- tetragonal Au4CuBi4 in I-42m, #121: vdW-DF3-opt1 theoretical band gap Eg 0.00 eV
- In5N3Sb2 in R3m: PBEsol theoretical band gap Eg 0.00 eV
- trigonal MoTiSiC3 in P3m1, #156: LAK theoretical band gap Eg 0.00 eV
- WTaSiGe3 in C2: r²SCAN+rVV10 theoretical band gap Eg 0.00 eV
- PtNi3S6 in R32: HSE06 theoretical band gap Eg 0.00 eV
- rhombohedral RbRhS2 in R-3m, #166: GW (G0W0@r²SCAN) theoretical band gap Eg 1.81 eV
- tetragonal barium lithium orthosilicate in I-42m, #121, +2% equibiaxial strain in (100), other strain components zero: evGW@r²SCAN theoretical band gap Eg 7.63 eV
- monoclinic Ba2BiTaO6 in C2/m, #12: evGW0@PBEsol theoretical band gap Eg 3.61 eV; vs measured: Ba2BiTaO6 (R-3): band gap 3.2 eV (film, 40 nm, optical absorption)